DFT results

At the HSE06 level, BaTiSe3 (barium titanium selenide) in #62 shows a calculated Eg (direct) of 0.59 eV and a calculated E_gap with SO coupling of 0.53 eV. Experiment gives BaTiSe3 (P31c) a band gap of 0.2 eV (lowest absorption edge in polarised infrared transmission). At the r²SCAN+rVV10 level, BaY2Hf4S12 in #12 shows a calculated Eg (direct) of 2.41 eV. At the HSE06 level, Ba4Pd2TiO8 in #71 shows a calculated Eg (direct) of 2.25 eV, a calculated E_gap with SO coupling of 1.70 eV, a density of 6.73 g/cm3 and a formation energy ΔEcp relative to the most competing phases of 38 meV per atom. According to PBEsol, KSr2LaGe2Se2S6 in #11 has a calculated Eg (direct) of 1.95 eV. According to r2SCAN, kotoite-type cadmium orthoborate has a calculated Eg (direct) of 2.11 eV. At the HSE06 level, LiSc2Ti2N5 in #5 shows a calculated Eg (direct) of 2.07 eV, a density of 4.30 g/cm3 and a formation energy ΔEcp relative to the most competing phases of 50 meV per atom. According to HSE06, Li12HgCd5S12 in #5 has a calculated Eg (direct) of 2.62 eV and a calculated E_gap with SO coupling of 2.61 eV. According to HSE06, HgCdP4 in P21/c has a calculated Eg (direct) of 1.03 eV and a calculated E_gap with SO coupling of 1.04 eV. At the HSE06 level, Mg5Cd3Hf3SnO16 in #1 shows a calculated Eg (direct) of 4.45 eV. According to HSE06, K2B4N5H in Pnma has a calculated Eg (direct) of 3.40 eV. At the HSE06 level, Sc2Ni2SnTe in #122 shows a calculated Eg (direct) of 0.39 eV. At the HSE06 level, MgGe(SO4)3 in R3c shows a calculated Eg (direct) of 4.85 eV. According to HSE06, monticellite (calcium magnesium orthosilicate) has a calculated Eg (direct) of 6.55 eV. According to HSE06, BaFeO4 (barium ferrate) in #62 has a calculated Eg (direct) of 3.43 eV, a density of 4.62 g/cm3 and a formation energy ΔEcp relative to the most competing phases of 182 meV per atom. According to HSE06+D3, YZnAsS in #156 has a calculated Eg (direct) of 2.76 eV and a density of 4.96 g/cm3. At the r2SCAN level, CdSi20As2 in P-3m1 shows a calculated Eg (direct) of 0.93 eV. At the HSE06 level, BaCuSeF in P4/nmm shows a calculated Eg (direct) of 2.61 eV, a calculated E_gap with SO coupling of 2.53 eV, a density of 6.00 g/cm3 and a formation energy ΔEcp relative to the most competing phases of -22 meV per atom. When it is measured, the band gap is 3.0 eV (P4/nmm, 298 K, bulk, undoped). According to HSE06, In11(CN2)3N9 in #157 has a calculated Eg (direct) of 1.40 eV. At the HSE06 level, KNb3O8 (potassium triniobate) in #63 shows a calculated Eg (direct) of 4.26 eV. According to HSE06, YMoN3 in #15 has a calculated Eg (direct) of 3.20 eV and a calculated E_gap with SO coupling of 2.97 eV. At the HSE06 level, ZnSn3O7 in #10 shows a calculated Eg (direct) of 2.56 eV, a calculated E_gap with SO coupling of 2.57 eV, a density of 6.39 g/cm3 and a formation energy ΔEcp relative to the most competing phases of 37 meV per atom. According to HSE06, SrAg4PdAl4Si4O18 in #141 has a calculated Eg (direct) of 3.47 eV. According to HSE06, NaLi2Sr8Cu2Si4Cl5 in #166 has a calculated Eg (direct) of 0.34 eV. According to HSE06, SnSO4 (stannous sulfate) in #62 has a calculated Eg (direct) of 5.47 eV and a calculated E_gap with SO coupling of 5.43 eV.